Computed values

TaSnTe$_{4}$ (P2/m) by PET-OMAD-S (machine-learned potential) (remark: doubtful: it includes the strain energy of another functional's geometry) => formation energy -0.21 eV atom⁻¹
ordered Sn$_{0.5}$Ge$_{0.5}$O$_{2}$ (Cmmm), (010) surface, 6.6 Å slab by DFT-LDA => calculated minimum direct band gap 1.286 eV
AuBe5-type ZrNi$_{5}$, neutral Ni-site vacancy (V$_{Ni}$) (16-fold site), Zr-rich environment, 24 atoms per supercell by DFT (PBE) => formation enthalpy 1.05 eV
ordered Si$_{0.5}$Ge$_{0.5}$ (Pnma) by DFT (PBE) => cell volume per atom 22.0 Å^3/atom
CsRbGeF$_{6}$ (F-43m) by SevenNet-0 (machine-learned potential) => Hill shear modulus 5.79 GPa, Hill Young's modulus E$_{H}$ 15.40 GPa, frequency of the highest optical mode at Γ in the computed cell 543.1 cm-1, enthalpy of mixing ΔH$_{mix}$ from the Fm-3m end members Rb$_{2}$GeF$_{6}$ and Cs$_{2}$GeF$_{6}$ 5.165 meV per atom, VRH Poisson's ratio 0.329, polycrystalline longitudinal sound velocity 2.481 km/s
ordered In$_{0.2}$Al$_{0.8}$P$_{0.6}$As$_{0.4}$ (R3m), neutral Al-on-P antisite (Al$_{P}$) (next to 3 Al and 1 In), calculated in a cell of 40 atoms by HSE06 hybrid DFT => calculated energy gap between occupied and unoccupied states 0.000 eV
Na$_{2}$AgSn (P6$_{3}$/mmc), (10-10) surface, 8.4 Å slab by WC (remark: doubtful: it includes the strain energy of another functional's geometry) => surface energy per unit area 0.69 J/m2
ordered Ga$_{0.5}$Al$_{0.5}$Sb (R3m), (11-20) surface, 4.3 Å slab by PET-OMat-S (machine-learned potential) => surface energy per unit area 0.42 J/m2
AgIr (P4/mmm) by DFT (PBEsol) (remark: doubtful: the cell and its end members may not have kept one structure) => alloy formation energy referenced to the Fm-3m phases of iridium and silver 575.0 meV per atom
tetragonal tin monophosphide, (110) surface, 13.5 Å slab by DFT (PBEsol) => calculated electronic band gap 0.00 eV
In2GaAlP4 (Cm), (010) surface, 8.0 Å film by HSE06@PBE => CBM depth below vacuum 3.52 eV
WGeSi (C2/m) by DFT (PBE) => cell volume per atom 14.6 Å^3/atom
MnCoSi (Pnma) by BLYP => DOS within ~0.4 eV of E$_{F}$ 0.710 states/eV per atom, spin polarisation in the vicinity of the Fermi level -20.48 %, largest on-site spin moment 2.650 Bohr magnetons [expt.: ordered moment = 2.6 μB (for Mn, 4.2 K, neutron diffraction)]
Al4In2P2As3Sb (Cm) by PET-MAD-S 1.6 (machine-learned potential) => bulk modulus 63 GPa
PdNiSi (Amm2), (010) surface, 16.9 Å slab by r2SCAN meta-GGA => DOS within ~0.2 eV of E$_{F}$ 0.297 states/eV per atom
4H-silver, (0001) surface, 16.3 Å slab by rSCAN => electron work function 4.59 eV [expt.: Ag (fcc, Fm-3m): work function = 4.26 eV]
cubic Ba2RuSnO6 (Fm-3m) by DFT (PBE) (remark: doubtful) => DOS within ~0.4 eV of E$_{F}$ 0.376 states/eV per atom, spin polarisation in the vicinity of the Fermi level -68.97 %
ZrTa$_{4}$C$_{5}$ (C2/m), Ti at the Ta position (Ti$_{Ta}$) (site 2 of 2), 1/12 substitution by r2SCAN meta-GGA => lattice parameter along the a axis 10.56 Å, unit-cell parameter b 3.178 Å, unit-cell edge length c 7.801 Å, average nearest-neighbor distance at the 6-coordinate dopant site 2.232 Å, change in cell volume per atom -0.438 %
Si$_{2}$CSn (R3m) by r2SCAN meta-GGA => cell volume per atom 18.0 Å^3/atom
InScZnO$_{4}$ (R3m), Ge at the In position (Ge$_{In}$), 1/4 substitution by DFT (PBE) => calculated maximum gap around the Fermi energy 1.600 eV, calculated energy gap between occupied and unoccupied states 0.000 eV
MgSiO3 (R3c) by MACE-MPA-0 (machine-learned potential) => Hill shear modulus 133.8 GPa, Hill Young's modulus E$_{H}$ 332.8 GPa, elastic constant C$_{11}$ 447.0 GPa, elastic constant C$_{12}$ 151.6 GPa, elastic constant C$_{13}$ 99.82 GPa, elastic constant C$_{33}$ 367.6 GPa [expt.: MgSiO3 (perovskite, Pnma): shear modulus = 184.2 GPa (298 K, Voigt-Reuss-Hill average); MgSiO3 (phase not stated): Young's modulus = 90 GPa (ceramic)]
ordered Hf$_{0.5}$Zr$_{0.5}$O$_{2}$ (P-4m2), neutral Zr-site vacancy (V$_{Zr}$), calculated in a cell of 24 atoms by DFT (PBE) => calculated maximum gap around the Fermi energy 2.878 eV, calculated energy gap between occupied and unoccupied states 0.423 eV
In$_{3}$P$_{2}$As (P3m1), neutral As-site vacancy (V$_{As}$), pure-element reservoirs, 24-atom supercell by DFT-LDA (remark: doubtful: it includes the strain energy of another functional's geometry) => formation enthalpy 2.60 eV
In$_{3}$GaAl$_{2}$Sb$_{6}$ (Cm), neutral Sb-site vacancy (V$_{Sb}$) (site 6 of 6), pure-element reservoirs, 36-atom supercell by PET-MAD-S 1.6 (machine-learned potential) => formation enthalpy 3.27 eV
Ge3Si3N8 (C2) by DFT (PBE) => calculated electronic band gap 3.21 eV
Mg$_{4}$Ni$_{3}$ (C2/m), (001) surface, 16.0 Å slab by DFT (PBEsol) => surface energy per unit area 1.23 J/m2
LaRh$_{3}$B$_{2}$ (P6/mmm), neutral Rh-on-B antisite (Rh$_{B}$), calculated in a cell of 36 atoms by r2SCAN meta-GGA => DOS within ~0.4 eV of E$_{F}$ 0.397 states/eV per atom
InGaNAs (R3m), (11-20) surface, 7.6 Å slab by DFT (PBE) => average nearest-neighbor distance ⟨d$_{NN}$⟩ 2.104 Å, height difference between the highest and lowest nuclei in the film 6.793 Å, closest atom–atom distance 1.873 Å
ordered CdS$_{0.2}$Se$_{0.8}$ (R3m), (11-20) surface, 4.3 Å slab by DFT (PBE) => calculated electronic band gap 1.92 eV
V$_{2}$Al$_{5}$ (P4/mbm), (100) surface, 4.5 Å slab by revPBE => electron work function 3.74 eV
MoGe2 (Pnma), (001) surface, 17.1 Å film by rev-vdW-DF2 => electron work function 4.13 eV
PdAuSn$_{8}$ (C222), (100) surface, 13.2 Å slab by DFT (PBE) => calculated electronic band gap 0.00 eV